Computed values

With DFT-PBE, we obtain for Sc2Ge2Te5 in P-3m1 (at 2 GPa) an electron effective mass m* of 0.43 m_e.

Calculations on tetragonal InGa2AlP4 in #115 (uniaxial strain ∥ [001]: +3%) with GFN1-xTB (tight binding) yield a ΔE vs. the undeformed cell of 4.185 meV per atom and an axial stress under uniaxial loading (tensile positive) of 2.009 GPa.

Calculations on monoclinic Sn3Si3C4Ge2 in #8 ((001) plane strained biaxially by +3%, remaining dimensions unchanged) with DFT-PBE yield a mean density of states in a window of roughly ±0.4 eV centred on E_F of 0.121 states/eV per atom.

Calculations on Fe2Ga3Al3 in P2/m with PET-OMat-S (machine-learned potential) yield a B_0 of 110 GPa.

With PET-OMat-S+D3(BJ) (machine-learned potential), we obtain for marcasite-type RuSb2 in Pnnm (+1% biaxial strain in the (001) plane) a mean atomic volume of 21.4 Å3/atom. In experiments on unstrained RuSb2 (Pnnm), the volume is 21.05 Å³/atom (diffraction).

With DFT-PBEsol, we obtain for CsCl-type cesium bromide in #221 (-2.4% (110) biaxial strain) a ΔE vs. the undeformed cell of 5.016 meV per atom and a half-trace of the in-plane stress tensor (compression negative) of -0.905 GPa.

With RPBE+D3, we obtain for ilmenite-type zinc metagermanate (+1% (10-10) biaxial strain) a theoretical minimum vertical band gap of 2.217 eV.

With DFT-r2SCAN, we obtain for cubic ScGe2TaO6 in #225 (at 3 gigapascals) (remark: doubtful) a hole effective mass m_h* harmonically averaged over directions of 1.564 m_e.